r2SCAN gives AsOBr (space group P4/nmm, No. 129) an electron effective mass m* of 0.26 mₑ.
PBEsol predicts that TaTi2W3 (space group P4/mmm, No. 123) has a frequency of the lowest Γ-point optical mode (negative values denote imaginary frequencies) of 61.96 cm⁻¹, an ab-plane electron-phonon resistivity at 300 K of 17.98 uOhm cm, a phonon contribution to the c-axis resistivity at 300 K of 21.75 uOhm cm, a total EPC strength λ of 1.006 and an electron mean free path (EMFP) at 300 K of 3.074 nm.
EAM (force field) predicts that Fe7Al2 (space group P-3m1, No. 164) has a compression modulus of 152 GPa.
rev-vdW-DF2 predicts that In4AuSb2As3 (space group Imm2, No. 44) has a volume of 31.2 Å3/atom.
EAM (force field) predicts that Ta2Co (space group I4/mcm, No. 140) (biaxially strained by +2% in the (110) plane) has a frequency of the lowest Γ-point optical mode (negative values denote imaginary frequencies) of 59.65 cm⁻¹.
PBEsol gives LiCrO2 (space group P2/c, No. 13) a highest zone-center phonon frequency of the computed cell of 630.5 cm⁻¹ and a maximum local spin moment of 2.313 μB. When LiCrO2 (R-3m) is measured, the ordered moment is 2.68 μB (for Cr, neutron diffraction).
HSE06 predicts that CoCN2 (space group R-3m) has a formation energy from the elements of 0.31 eV atom⁻¹.
HISS predicts that Sb2Te3 (space group C2/m, No. 12) has a theoretical band gap of 0.63 eV. When Sb2Te3 (phase not stated) is measured, the band gap is 0.3 eV (approximate value, p-type).